Task: estimate the LDA+U result for CuAg2O (space group C2/m).
Answer: theoretical E_gap 0.00 eV

Q: What does WC give for Pd4Ag2AlZn (space group P4/mmm)?
A: The theoretical E_gap is 0.00 eV.

Q: What does MS-B86bl give for YbMn2Pb2 (space group I4/mmm) (remark: not the ground state; doubtful: it relaxed to a cell whose proportions differ from the given one's by over 8%; 4f levels left out)?
A: The theoretical E_gap is 0.00 eV.

Task: estimate the LAK result for Ba2TcO4 (space group I4/mmm).
Answer: theoretical E_gap 0.00 eV

Task: estimate the HSE06 hybrid DFT result for RbRuS2 (space group C2/c) (at a pressure of 1.5 GPa).
Answer: theoretical E_gap 0.00 eV

Q: What does GGA-PBEsol give for ScPt2Cd (space group P4/mmm) (on the lattice of ScPt2Zn)?
A: The theoretical E_gap is 0.00 eV.

Q: What does rev-vdW-DF2 give for SnPt3Te8 (space group P-3m1)?
A: The theoretical E_gap is 0.00 eV.

Task: estimate the DFT-LDA result for Sc9Al3N2 (space group P-3m1) (at a pressure of 4 GPa).
Answer: theoretical E_gap 0.00 eV

Task: estimate the PBEsol+DMFT result for Ca2CoPtN (space group P4/mmm).
Answer: theoretical E_gap 0.00 eV

Task: estimate the mBEEF result for MnPd2PtNi4 (space group P4/mmm).
Answer: theoretical E_gap 0.00 eV

Task: estimate the vdW-DF3-opt2 result for MoAg2Co (space group Cmcm).
Answer: theoretical E_gap 0.00 eV

Q: What does optB86b-vdW give for Li3CoC4 (space group Immm)?
A: The theoretical E_gap is 0.00 eV.

Task: estimate the PBEsol+D3(BJ) result for CS2 (space group P6_3/mmc) (at a pressure of 1.5 GPa).
Answer: theoretical E_gap 0.00 eV

Task: estimate the HSE06 hybrid DFT result for PtSCl2 (space group P-1) (-1.2% biaxial strain in the (100) plane).
Answer: theoretical E_gap 2.87 eV

Task: estimate the r2SCAN meta-GGA result for Cu3AsS4 (space group P-43m) ((111)-plane biaxial strain: -1%).
Answer: theoretical E_gap 0.00 eV
Experiment gives unstrained Cu3AsS4 (Pmn21) a band gap of 1.24 eV.

Q: What does revPBE0 give for stannite Cu2ZnGeS4 (space group I-42m)?
A: The theoretical E_gap is 2.40 eV.
As measured, Cu2ZnGeS4 (I-42m) has a band gap of 2.25 eV (stannite, 300 K, direct).